DFT results

AgPb in #123
functional: PBE
calculated band gap: 0.00 eV

ordered Ga0.5Al0.5N in #160, biaxially strained by +0.8% in the (0001) plane
functional: PBE0@PBE
calculated band gap: 4.58 eV

boron nitride in #42, biaxially strained by +1.5% in the (010) plane
functional: HSE06@PBE
calculated direct band gap: 5.799 eV
experiment: BN (hexagonal (layered), P63/mmc): smallest direct gap 6.42 eV (film, 300 K, photocurrent excitation spectroscopy)

HfWN2 in #187
functional: PET-OMat-S (machine-learned potential)
remark: without LO-TO splitting
highest Γ-point phonon frequency: 546 cm^-1

Ti2AlN in #194
functional: PBE
near-Fermi-level density of states (DOS, window half-width ≈ 0.2 eV): 0.461 states/eV per atom

ordered Ta0.5Nb0.5P in #123
functional: MACE-MPA-0 (machine-learned potential)
remark: without LO-TO splitting
highest Γ-point phonon frequency: 280 cm^-1

γ-titanium monoaluminide
functional: PBE
average volume per atom: 16.2 Å³ per atom

fluorite-type AuIn2, +2% uniaxial deformation along [110]
functional: r²SCAN
average volume per atom: 23.8 Å³ per atom
experiment: unstrained AuIn2 (Fm-3m): volume 22.91 Å³/atom (diffraction)

zinc-blende boron monophosphide, biaxially strained by -4.5% in the (111) plane
functional: PET-MAD-S 1.6 (machine-learned potential)
average volume per atom: 10.8 Å³ per atom
experiment: unstrained BP (F-43m): volume 11.77 Å³/atom (diffraction)

hcp Zn in P63/mmc, -1.2% biaxial strain in the (0001) plane
functional: PBEsol+D3(BJ)
remark: doubtful
ΔE vs. the undeformed cell: 3.092 meV/atom

InAuPdGe in #156
functional: PBEsol
B_0: 107 GPa

ordered ZnS0.5Te0.5 in #160, -1.5% uniaxial deformation along [0001]
functional: PBEsol
mean ε_trans: 0.412 %

zinc-blende ZnSe in F-43m
functional: PBEsol
average volume per atom: 22.3 Å³ per atom
experiment: volume 22.55 Å³/atom (diffraction)

Ti2RuMo in #123
functional: PBEsol
electron-phonon resistivity at 300 K: 9.7 micro-ohm cm

GaBAs2 in #115, biaxially strained by +1% in the (001) plane
functional: PBEsol
remark: without LO-TO splitting
highest Γ-point phonon frequency: 599 cm^-1

ordered MgTe0.5Se0.5 in #8
functional: LDA
electron effective mass m*: 0.19 m₀

MgGeS3 in #148
functional: SCAN
remark: doubtful: it includes the strain energy of another functional's geometry
enthalpy of formation: -0.76 eV per atom

B2NP in #115, +4.5% uniaxial deformation along [001]
functional: PBEsol
B_0: 207 GPa

SrSi2 in P6/mmm, on the lattice of SrGa2
functional: PBEsol
bulk resistivity × MFP, basal plane: 9.053 10⁻¹⁶ Ω m²
product of resistivity and electron mean free path along the c direction: 32.25 10⁻¹⁶ Ω m²

MoCoCu2 in #99
functional: PBEsol
direction-averaged ρλ: 9.903 10⁻¹⁶ Ω m²
bulk resistivity × MFP, basal plane: 7.901 10⁻¹⁶ Ω m²
product of resistivity and electron mean free path along the c direction: 20.09 10⁻¹⁶ Ω m²
polycrystalline Poisson's ratio ν (Hill average): 0.318
isotropic aggregate V_P: 5.753 km s⁻¹
polycrystalline shear wave velocity: 2.972 km s⁻¹

RbLi3I4 in Pm-3m
functional: rev-vdW-DF2
electron effective mass m*: 0.30 m₀

BAl2P3 in #44
functional: PBEsol
average volume per atom: 17.2 Å³ per atom

anatase titanium(IV) oxide in #141, biaxially strained by +1.5% in the (110) plane
functional: PBEsol
strain perpendicular to the (110) plane: -1.639 %

SnSiO3 in #148
functional: PBEsol
calculated direct band gap: 3.001 eV